Crystal & Symmetry & System & measured & Theory & Calculated bandgap energy [eV] \\
\hline
Au2BrI & P-421m & +1% strain along the [110] axis, no transverse cell relaxation & - & GW (G0W0@HSE06) & 2.65 \\
Al3Pt & Pm-3m & - & - & MS-B86bl & 0.00 \\
Cs2Sb2STe2Se & P1 & - & - & r2SCAN meta-GGA & 1.58 \\
AgCuIn2Te4 & I-42m & - & - & HSE06 hybrid DFT & 0.71 \\
SrPtAs2O8 & C2/m & - & - & TPSSh & 2.68 \\
Ti3VAl2C2 & P3m1 & - & - & HSE06 hybrid DFT & 0.00 \\
CdPt5As & P4/mmm & - & - & HSE06 hybrid DFT & 0.00 \\
L12 Pt3Sn & - & under biaxial strain of +1% in the (111) plane, other dimensions fixed & - & r2SCAN meta-GGA & 0.00 \\
Mg2In3GaO8 & R-3m & - & - & vdW-DF-cx & 2.08 \\
IrPtGeSi & Pmc21 & - & - & DFT-LDA & 0.00 \\
ScAuS2 & R-3m & - & - & HSE06 hybrid DFT & 2.22 \\
ScZrIr2 & Cmmm & - & - & optB88-vdW & 0.00 \\
CaSnS2 & P4/mmm & -1.5% equibiaxial strain in (001) & - & BEEF-vdW & 0.00 \\
Pt4AgTiCu4 & Pmmm & -1.5% equibiaxial strain in (100) & - & DFT-LDA & 0.00 \\
CaMg5Bi4 & P-3m1 & - & - & HSEsol & 0.50 \\
In7As6Sb & R3m & - & - & TASK & 0.00 \\
Hf4Cr & I4/m & - & - & DFT-LDA & 0.00 \\
chalcopyrite cadmium germanium phosphide & I-42d & -1% equibiaxial strain in (110) & unstrained CdGeP2 (I-42d): band gap = 1.8 eV & HISS & 2.18 \\
Ge5Si3 & Pm & - & - & PBEsol0 & 1.42 \\
Li2SiSe3 & Imm2 & - & - & HSE12+SOC & 2.11 \\
PbCd3SeTe3 & Pmm2 & - & - & DD-r²SCANH & 2.00 \\
CdIn2SiO6 & R-3 & - & - & B1WC & 2.53 \\
chalcopyrite ZnGeP2 & I-42d & - & band gap = 2.05 eV (experimental pseudodirect gap quoted from Landolt-Börnstein) & DFT (PBEsol) & 1.07 \\
Rh5Pt & P4/mmm & constrained to the Pd5Pt lattice & - & r2SCAN meta-GGA & 0.00 \\